Crystal, Space group, Case, Method, Remark, Result, lab value
Mg2EuSb2, P-3m1, -, RPBE, -, Eu spin magnetic moment m_s 6.89 Bohr magnetons, -
AuHf2, I4/mmm, -, DFT-r2SCAN, -, formation energy from the elements -0.46 eV atom⁻¹, -
Th2Se5, Pbcn, -, r2SCANh, -, lattice constant a 8.023 angstrom; lattice parameter b 10.686 angstrom; length of lattice vector c 8.045 angstrom, "a = 7.922, b = 10.716, c = 7.938 Å (diffraction, on the paper's own axes)"
rhombohedral Sb, R-3m, -, rev-vdW-DF2, -, isotropic shear modulus 26.5 GPa; Young's modulus (isotropic average) 64.4 GPa; polycrystalline Poisson's ratio ν 0.216; elastic stiffness coefficient c11 94.1 GPa; elastic stiffness coefficient c12 22.5 GPa; elastic stiffness coefficient c13 22.4 GPa, "shear modulus 19.8 GPa, Young's modulus 78 GPa (293 K), Poisson's ratio 0.25 (α-As type), C11 99.4 GPa (single crystal, 298 K), C12 30.9 GPa (single crystal, 298 K), C13 26.4 GPa (single crystal, ultrasonic pulse echo)"
Hg3Bi2S2Cl8, C2/m, -, BLYP, -, atomic volume 31.1 Å3/atom, "volume 26.40 Å³/atom (293 K, diffraction)"
C15 Fe2Zr, Fd-3m, -, vdW-DF2, -, atomic volume 15.3 Å3/atom, volume 14.83 Å³/atom (diffraction)
GdScO3, Pnma, -, r2SCAN0, -, calculated band gap E_g 7.41 eV, -
B2 CoTi, -, -, DFT-r2SCAN, -, formation energy from the elements -0.41 eV atom⁻¹, "formation enthalpy -82.6 kJ/mol (298 K, direct synthesis calorimetry)"
manganese(II) bromide, P-3m1, -, MS2, -, formation energy from the elements -0.97 eV atom⁻¹, formation enthalpy -385.8 kJ/mol
CaSi2B2O8, Pnma, -, r2SCAN+D3, -, atomic volume 10.4 Å3/atom, "volume 10.45 Å³/atom (298 K, diffraction)"
nickel oxide, Fm-3m, -, PBE0, -, calculated band gap E_g 5.24 eV, band gap 3.7 eV (rock salt)
tungsten tetrachloride, C2/m, -, PBE+U, -, net spin moment 0.40 μB/atom, -
sodium manganese trifluoride, Pnma, -, vdW-DF2, -, lattice constant a 5.832 angstrom; lattice parameter b 8.134 angstrom; length of lattice vector c 5.602 angstrom, "a = 5.747, b = 8.004, c = 5.548 Å (diffraction, on the paper's own axes)"
orthorhombic germanium disulfide, Fdd2, -, MS2, it relaxed far from the starting structure, formation energy from the elements -0.42 eV atom⁻¹, "GeS2 (P21/c): formation enthalpy -125 kJ/mol (at 298 K, by fluorine bomb calorimetry)"
SnCs2P2Se6, P21/c, -, DFT (LDA), -, formation energy from the elements -0.60 eV atom⁻¹, -
alpha-quartz-type gallium arsenate, -, -, rev-vdW-DF2, -, formation energy from the elements -1.55 eV atom⁻¹, formation enthalpy -1.739 eV/atom (298 K)
orthorhombic antimony selenide, Pnma, -, revPBE+D3, -, electronic dielectric constant 23.5, "electronic permittivity 15.1 (Sb2S3 type, single crystal, along c, 90 K, infrared reflectivity)"
alpha-tin, Fd-3m, -, "PET-OMAD, harmonic, on a structure that the potential relaxed and DFT didn't", -, transverse optical phonon frequency at the Γ point 183 1/cm; LO(Γ) frequency 183 1/cm, "zone-centre TO phonon 5.973 THz, or 199.2 cm⁻¹ (α (diamond)), zone-centre LO phonon 6 THz (α (diamond type))"
zinc aluminate spinel, Fd-3m, -, PBE0, -, electronic dielectric constant 3.13, -
ZnWO4, P2/c, on the r2SCAN structure, G0W0@r2SCAN, -, calculated band gap E_g 4.67 eV, -
eta-Ni3Ti, -, -, DFT-PBE, -, formation energy from the elements -0.49 eV atom⁻¹, "formation enthalpy -168.8 kJ/mol (298 K, direct synthesis calorimetry)"
potassium fluoride, Fm-3m, -, PBE+D3, "of the electrons alone, at long wavelengths", index of refraction (n) 1.41; linear birefringence 0.000, "refractive index 1.352 (single crystal, at 589 nm, 298 K)"
akermanite dicalcium magnesium disilicate, -, -, DFT-PBEsol, -, elastic stiffness coefficient c33 152 GPa; elastic stiffness coefficient c44 23.1 GPa; elastic stiffness coefficient c66 59.1 GPa, "C33 151 GPa (295 K, piezoelectric resonance), C44 30 GPa (295 K, piezoelectric resonance), C66 54 GPa (295 K, piezoelectric resonance)"
rock-salt sodium iodide, -, -, DFT-r2SCAN, -, isotropic shear modulus 10.1 GPa; Young's modulus (isotropic average) 25.3 GPa; polycrystalline Poisson's ratio ν 0.255; elastic stiffness coefficient c11 35.6 GPa; elastic stiffness coefficient c12 8.0 GPa; elastic stiffness coefficient c13 8.0 GPa, "shear modulus 8.4 GPa, Young's modulus 22 GPa, Poisson's ratio 0.27 (cubic, polycrystal, 293 K), C11 29.3 GPa (single crystal), C12 9 GPa (cubic, single crystal, 298 K)"